Calculations on RbAgSnBi2 [P2] with r2SCAN yield a V/N of 33.0 Å^3/atom.
With r2SCAN, we obtain for SiBi [P6_3/mmc, No. 194] a V/N of 31.8 Å^3/atom.
Calculations on ZnTi2GeS6 [Pnma, No. 62] with r2SCAN+rVV10 yield a V/N of 19.8 Å^3/atom.
With r2SCAN, we obtain for YSi5 [P-3m1, No. 164] a V/N of 20.2 Å^3/atom.
Calculations on WRh3As5 [P2_1/m, No. 11] with r2SCAN+rVV10 yield a V/N of 16.8 Å^3/atom.
Calculations on Au4MoTe4 [P-3] with r2SCAN+rVV10 yield a V/N of 28.1 Å^3/atom.
With r2SCAN, we obtain for Fe4Ni2Pt [P4/mmm, No. 123] a V/N of 12.1 Å^3/atom.
Calculations on In2SbTe5 [I4/mmm, No. 139] with r2SCAN+rVV10 yield a V/N of 30.6 Å^3/atom.
Calculations on AuSn2SiAs3 [Pc, No. 7] with r2SCAN+rVV10 yield a V/N of 23.1 Å^3/atom.
Calculations on BiOF [I-4, No. 82] with r2SCAN yield a V/N of 16.2 Å^3/atom. When BiOF (P4/nmm) is measured, the volume is 14.66 Å³/atom (diffraction).
Calculations on AlPO4 [P2_1, No. 4] with r2SCAN0 yield a V/N of 15.4 Å^3/atom. In the lab, AlPO4 (P3121) shows a volume of 12.89 Å³/atom (diffraction).
With r2SCAN, we obtain for SrAuP [P6_3/mmc, No. 194] a V/N of 23.1 Å^3/atom.
With r2SCAN, we obtain for ordered Mg0.5Zn0.5Mn [F-43m, No. 216] a V/N of 15.4 Å^3/atom.
With r2SCAN+U, we obtain for Ti5V14O24 [P-3m1] a V/N of 10.9 Å^3/atom.
With r2SCAN, we obtain for Sn4C [Pmma] a V/N of 25.6 Å^3/atom.
Calculations on W4Fe2Ge [Pnma, No. 62] with r2SCAN yield a V/N of 14.2 Å^3/atom.
With r2SCAN, we obtain for Fe8AsS7 [P4mm, No. 99] a V/N of 19.7 Å^3/atom.
With r2SCAN+rVV10, we obtain for Tm2GeTe4 [P2/c, No. 13] a V/N of 31.3 Å^3/atom.
With r2SCAN, we obtain for ordered Mg0.5Zn0.5O [P3m1, No. 156] a V/N of 11.8 Å^3/atom.
With r2SCAN+rVV10, we obtain for Cu4(SO4)Se [P4/n] a V/N of 13.5 Å^3/atom.
With r2SCAN, we obtain for K2SrSi4 [Ima2] a V/N of 29.1 Å^3/atom.
With r2SCAN, we obtain for ε-Tm2S3 a V/N of 24.1 Å^3/atom. As measured, Tm2S3 (R-3c) has a volume of 24.11 Å³/atom (diffraction).
Calculations on HfRu2Se6 [P6_3/mcm, No. 193] with r2SCAN+rVV10 yield a V/N of 21.8 Å^3/atom.
Calculations on La2Rh3C2 [C2/m, No. 12] with r2SCAN yield a V/N of 18.3 Å^3/atom.
With r2SCAN+U, we obtain for CoIrO3 [P63/mmc] a V/N of 11.0 Å^3/atom.
With r2SCAN+rVV10, we obtain for Cu3(PO4)2 [P-1, No. 2] a V/N of 10.7 Å^3/atom. In the lab, it shows a volume of 10.82 Å³/atom (diffraction).
With r2SCAN+U, we obtain for monoclinic V2O3 a V/N of 10.1 Å^3/atom. In experiments on it, the volume is 10.01 Å³/atom (diffraction).
Calculations on orthorhombic CaGe2O5 with r2SCAN yield a V/N of 10.9 Å^3/atom. When CaGe2O5 (P1) is measured, the volume is 11.28 Å³/atom (diffraction).
With r2SCAN+U, we obtain for Cu2Mg3O5 [C2/m, No. 12] a V/N of 9.6 Å^3/atom.
Calculations on AuGaHfO3 [P2_1/c, No. 14] with r2SCAN+rVV10 yield a V/N of 13.2 Å^3/atom.
Calculations on Re3Co [Pm-3n, No. 223] with PBEsol yield a V/N of 13.5 Å^3/atom.
With r2SCAN+rVV10, we obtain for CoTiW2S6 [P-62m] a V/N of 17.2 Å^3/atom.